Computed values

- Mg6AlGe (P4/mmm): PBEsol (remark: without LO-TO splitting) maximum zone-center phonon frequency (no LO-TO splitting) 275 cm-1
- Hf3TaO (Pm-3m): SOGGA (remark: without LO-TO splitting) maximum zone-center phonon frequency (no LO-TO splitting) 510 cm-1
- WTi5 (R32), with the lattice vectors of WAl5: EAM (force field) (remark: doubtful: it relaxed to a cell whose proportions differ from the given one's by over 8%; without LO-TO splitting) maximum zone-center phonon frequency (no LO-TO splitting) 292 cm-1
- ordered Ba0.5Sr0.5F (R-3m), +3% biaxial (0001) strain at constant perpendicular cell length: r2SCAN (remark: without LO-TO splitting) maximum zone-center phonon frequency (no LO-TO splitting) 271 cm-1
- Ti2NP (P63/mmc): PET-OMat-S (machine-learned potential) (remark: without LO-TO splitting) maximum zone-center phonon frequency (no LO-TO splitting) 510 cm-1
- CsCaAs (P4/nmm): PET-OMAD-S (machine-learned potential) (remark: without LO-TO splitting) maximum zone-center phonon frequency (no LO-TO splitting) 218 cm-1
- AgCuHgGeS4 (I-4): PBEsol (remark: without LO-TO splitting) maximum zone-center phonon frequency (no LO-TO splitting) 361 cm-1
- Sc2TiZnC (P4/mmm): MACE-MPA-0 (machine-learned potential) (remark: without LO-TO splitting) maximum zone-center phonon frequency (no LO-TO splitting) 411 cm-1
- CdHgZn2S4 (R3m): MACE-MPA-0 (machine-learned potential) (remark: without LO-TO splitting) maximum zone-center phonon frequency (no LO-TO splitting) 310 cm-1
- Cu3Sn2Pb (R32), with the lattice vectors of Ir3Sn2Pb: r2SCAN (remark: without LO-TO splitting) maximum zone-center phonon frequency (no LO-TO splitting) 172 cm-1
- MnAl2 (P6/mmm): r2SCAN (remark: not the ground state; without LO-TO splitting) maximum zone-center phonon frequency (no LO-TO splitting) 403 cm-1
- MgNb2O6 (C2/m): PBEsol (remark: without LO-TO splitting) maximum zone-center phonon frequency (no LO-TO splitting) 854 cm-1; vs experimental value: MgNb2O6 (Pbcn): highest zone-centre phonon 906.8 cm⁻¹ (powder, doped, Raman)
- Ga3AlAs3Sb (R3m): PET-OMat-S+D3(BJ) (machine-learned potential) (remark: without LO-TO splitting) maximum zone-center phonon frequency (no LO-TO splitting) 343 cm-1
- Ga7P2As2Sb3 (R3m): PBEsol (remark: without LO-TO splitting) maximum zone-center phonon frequency (no LO-TO splitting) 348 cm-1
- chi-WCo3, (10-10) plane strained biaxially by +3%: r2SCAN (remark: without LO-TO splitting) maximum zone-center phonon frequency (no LO-TO splitting) 299 cm-1
- Gd3ScC (Pm-3m): r2SCAN (remark: without LO-TO splitting) maximum zone-center phonon frequency (no LO-TO splitting) 205 cm-1
- Cu2GaAlTe4 (I-4): PET-OMAD-S+D3(BJ) (machine-learned potential) (remark: without LO-TO splitting) maximum zone-center phonon frequency (no LO-TO splitting) 315 cm-1
- In3Ga4Sb7 (R3m): r2SCAN (remark: without LO-TO splitting) maximum zone-center phonon frequency (no LO-TO splitting) 215 cm-1
- FrAgCuPo2 (I-4m2): r2SCAN (remark: without LO-TO splitting) maximum zone-center phonon frequency (no LO-TO splitting) 129 cm-1
- K2Na2ZrS3Se (Cm): PET-OMat-S (machine-learned potential) (remark: without LO-TO splitting) maximum zone-center phonon frequency (no LO-TO splitting) 367 cm-1
- Pb2MgSnSe4 (P2/m): PBEsol (remark: without LO-TO splitting) maximum zone-center phonon frequency (no LO-TO splitting) 183 cm-1
- Rh2Sn3Pb (Fmm2), P = 6 GPa: PET-MAD-S 1.6 (machine-learned potential) (remark: without LO-TO splitting) maximum zone-center phonon frequency (no LO-TO splitting) 220 cm-1
- CuBr3 (C2/m): HSE06+D3(BJ) (remark: doubtful: the cells may differ in a second way, such as a distortion that only some of them made, so their differences needn't come from the stated change; without LO-TO splitting) maximum zone-center phonon frequency (no LO-TO splitting) 316 cm-1
- RbTlO2 (R3m): SOGGA (remark: without LO-TO splitting) maximum zone-center phonon frequency (no LO-TO splitting) 414 cm-1